Crystal; Symmetry; Case; Theory; Result; lab value
Ag5Hg2Cl9; C2/m; gap: HSE06, wavelength: 589, thickness: 500; an independent-particle absorption spectrum (r2SCAN, shifted to HSE06's gap); "calculated absorption onset relative to the band gap 1.08 eV; difference in optical absorption threshold between polarizations 0.52 eV; optical absorption coefficient α at 589 nm 0.00 per μm; photovoltaic efficiency limit for an absorber thickness of 500 nm 3.9 %; refractive index at 589 nm 2.06; birefringence (λ = 589 nm) 0.238"; -
orthorhombic TlMgPS₄; I222; gap: HSE06, wavelength: 589, thickness: 500; an independent-particle absorption spectrum (r2SCAN+rVV10, shifted to HSE06's gap); "calculated absorption onset relative to the band gap 0.27 eV; difference in optical absorption threshold between polarizations 0.15 eV; optical absorption coefficient α at 589 nm 0.00 per μm; photovoltaic efficiency limit for an absorber thickness of 500 nm 0.1 %; refractive index at 589 nm 2.32; birefringence (λ = 589 nm) 0.042"; -
Cs2Li2HfTe4; C222; gap: HSE06, wavelength: 589, thickness: 500; an independent-particle absorption spectrum (r2SCAN+rVV10, shifted to HSE06's gap); "calculated absorption onset relative to the band gap 0.59 eV; difference in optical absorption threshold between polarizations 0.39 eV; optical absorption coefficient α at 589 nm 0.00 per μm; photovoltaic efficiency limit for an absorber thickness of 500 nm 4.5 %; refractive index at 589 nm 2.40; birefringence (λ = 589 nm) 0.023"; -
monoclinic lutetium yttrium oxide (LuYO₃); Cm; gap: HSE06, wavelength: 589, thickness: 500; an independent-particle absorption spectrum (r2SCAN, shifted to HSE06's gap); "calculated absorption onset relative to the band gap 0.32 eV; difference in optical absorption threshold between polarizations 0.14 eV; optical absorption coefficient α at 589 nm 0.00 per μm; photovoltaic efficiency limit for an absorber thickness of 500 nm 0.0 %; refractive index at 589 nm 1.99; birefringence (λ = 589 nm) 0.046"; -
orthorhombic CdAs₂ (cadmium diarsenide); Pna2₁; gap: HSE06, wavelength: 589, thickness: 500; an independent-particle absorption spectrum (r2SCAN+rVV10, shifted to HSE06's gap); "calculated absorption onset relative to the band gap 0.09 eV; refractive index at 589 nm 4.09; birefringence (λ = 589 nm) 0.275"; CdAs2 (I4122): size of the birefringence = 0.36 (at 1300 nm, optically positive, infrared dispersion of the refractive indices)
tetragonal CaEu₄Br₄F₆; I4/mmm; gap: HSE06, wavelength: 589, thickness: 500; an independent-particle absorption spectrum (r2SCAN, shifted to HSE06's gap); "calculated absorption onset relative to the band gap 0.10 eV; difference in optical absorption threshold between polarizations 0.58 eV; optical absorption coefficient α at 589 nm 0.00 per μm; photovoltaic efficiency limit for an absorber thickness of 500 nm 1.7 %; refractive index at 589 nm 1.83; birefringence (λ = 589 nm) 0.065"; -
orthorhombic cesium lead tribromide; Pnma; gap: HSE06, wavelength: 589, thickness: 500; an independent-particle absorption spectrum (r2SCAN+rVV10, shifted to HSE06's gap); "calculated absorption onset relative to the band gap 0.15 eV; refractive index at 589 nm 2.05; birefringence (λ = 589 nm) 0.077"; -
triclinic Rh₂TeBr₅; P1̄; gap: HSE06, wavelength: 589, thickness: 500; an independent-particle absorption spectrum (r2SCAN+D4, shifted to HSE06's gap); "calculated absorption onset relative to the band gap 0.19 eV; difference in optical absorption threshold between polarizations 0.08 eV; optical absorption coefficient α at 589 nm 9.91 per μm; photovoltaic efficiency limit for an absorber thickness of 500 nm 21.1 %; refractive index at 589 nm 3.54; birefringence (λ = 589 nm) 0.740"; -
orthorhombic lutetium bismuth oxide (LuBiO₃); Pnma; gap: HSE06, wavelength: 589, thickness: 500; an independent-particle absorption spectrum (r2SCAN, shifted to HSE06's gap); "calculated absorption onset relative to the band gap 0.32 eV; difference in optical absorption threshold between polarizations 0.18 eV; optical absorption coefficient α at 589 nm 0.00 per μm; photovoltaic efficiency limit for an absorber thickness of 500 nm 0.0 %; refractive index at 589 nm 2.36; birefringence (λ = 589 nm) 0.069"; -
monoclinic lithium tin oxide (Li₂Sn₃O₇); C2/m; gap: HSE06, wavelength: 589, thickness: 500; an independent-particle absorption spectrum (r2SCAN+rVV10, shifted to HSE06's gap); "calculated absorption onset relative to the band gap 0.24 eV; difference in optical absorption threshold between polarizations 0.50 eV; optical absorption coefficient α at 589 nm 0.00 per μm; photovoltaic efficiency limit for an absorber thickness of 500 nm 0.0 %; refractive index at 589 nm 1.88; birefringence (λ = 589 nm) 0.120"; -
orthorhombic strontium copper oxide (SrCu₂O₃); Cmmm; gap: own, wavelength: 589, thickness: 500; r²SCAN; "calculated absorption onset relative to the band gap 0.32 eV; calculated Kane energy at the minimum direct band gap 1.16 eV; birefringence (λ = 589 nm) 1.269"; -
tetragonal rubidium potassium oxide (RbKO); P4/nmm; gap: HSE06, wavelength: 589, thickness: 500; an independent-particle absorption spectrum (r2SCAN, shifted to HSE06's gap); "calculated absorption onset relative to the band gap 0.44 eV; difference in optical absorption threshold between polarizations 0.04 eV; optical absorption coefficient α at 589 nm 0.00 per μm; photovoltaic efficiency limit for an absorber thickness of 500 nm 0.7 %; refractive index at 589 nm 1.80; birefringence (λ = 589 nm) 0.040"; -
trigonal CaCO₃ (calcium carbonate); P3₂21; gap: HSE06, wavelength: 589, thickness: 500; an independent-particle absorption spectrum (r2SCAN, shifted to HSE06's gap); "calculated absorption onset relative to the band gap 0.05 eV; difference in optical absorption threshold between polarizations 0.02 eV; optical absorption coefficient α at 589 nm 0.00 per μm; photovoltaic efficiency limit for an absorber thickness of 500 nm 0.0 %; refractive index at 589 nm 1.65; birefringence (λ = 589 nm) 0.123"; "CaCO3 (calcite): refractive index = 1.658 (at 589 nm, one index of a birefringent crystal); CaCO3 (calcite, R-3c): size of the birefringence = 0.172 (optically negative)"
monoclinic GaPO₄ (gallium orthophosphate); C2; gap: HSE06, wavelength: 589, thickness: 500; an independent-particle absorption spectrum (r2SCAN, shifted to HSE06's gap); "calculated absorption onset relative to the band gap 0.85 eV; difference in optical absorption threshold between polarizations 0.13 eV; optical absorption coefficient α at 589 nm 0.00 per μm; photovoltaic efficiency limit for an absorber thickness of 500 nm 0.0 %; refractive index at 589 nm 1.47; birefringence (λ = 589 nm) 0.007"; GaPO4 (quartz type, P3121): refractive index = 1.603 (at 589 nm)
orthorhombic LuSBr; Pmmn; gap: HSE06, wavelength: 589, thickness: 500; an independent-particle absorption spectrum (r2SCAN+D4, shifted to HSE06's gap); "calculated absorption onset relative to the band gap 0.65 eV; difference in optical absorption threshold between polarizations 0.13 eV; optical absorption coefficient α at 589 nm 0.00 per μm; photovoltaic efficiency limit for an absorber thickness of 500 nm 0.0 %; refractive index at 589 nm 2.19; birefringence (λ = 589 nm) 0.146"; -
Cu6TaNbS8; F-43m; gap: HSE06, wavelength: 589, thickness: 500; an independent-particle absorption spectrum (r2SCAN, shifted to HSE06's gap); "calculated absorption onset relative to the band gap 0.39 eV; difference in optical absorption threshold between polarizations 0.00 eV; optical absorption coefficient α at 589 nm 0.00 per μm; photovoltaic efficiency limit for an absorber thickness of 500 nm 2.8 %; refractive index at 589 nm 2.70; birefringence (λ = 589 nm) 0.000"; -